Computed values

With HSE06@PBE, we obtain for 2H-LiTaS2 (-0.5% [1-100] uniaxial strain) a calculated band gap of 1.09 eV.
With GGA-PBEsol, we obtain for the tin copper silver sulfide Sn3Cu2AgS8 in R-3m a lowest optical phonon at the zone centre (negative if imaginary) of 42.76 cm⁻¹.
In experiments on AuGa (Pnma), the volume is 17.14 Å³/atom (diffraction). Calculations on the Au-Ga compound AuGa in Pnma with GGA-PBEsol yield a volume of 17.4 Å³/atom.
With r²SCAN, we obtain for the Ag-Pd-Al compound Ag5Pd3Al in Imm2 a volume of 16.1 Å³/atom.